LiBeN (P4/nmm) by r2SCAN -> density 2.32 g/cm^3, energy above the convex hull of competing phases 31 meV/atom, cohesive energy per atom 4.36 eV per atom
rhombohedral TbScCl$_6$ (R-3) by r²SCAN+rVV10 (remark: 4f levels left out) -> theoretical minimum vertical gap between the valence and conduction bands 4.15 eV
rock-salt SrO (Fm-3m) by r2SCAN -> self-trapped hole (STH) binding energy 0.36 eV, hole polaron level depth (ε$_{pol}$ − E$_{VBM}$) 1.32 eV
trigonal LiAgF$_6$ (P-31c) by DD-RSH-CAM with spin-orbit coupling -> theoretical band gap 6.47 eV
CaPb3 (Pm-3m), (111) surface by PBE -> E$_{vac}$ − E$_F$ 3.54 eV
TiOF (P21/c), no spin by r²SCAN+D4 -> volume per atom 11.1 Å³ per atom
NaCl-type YAs by PBE -> formation energy from the elements -1.57 eV per atom [experimental value: formation enthalpy -324 kJ/mol (298 K, thermochemical tables)]
AcSBr (R-3m) by HSE06 -> theoretical band gap 4.24 eV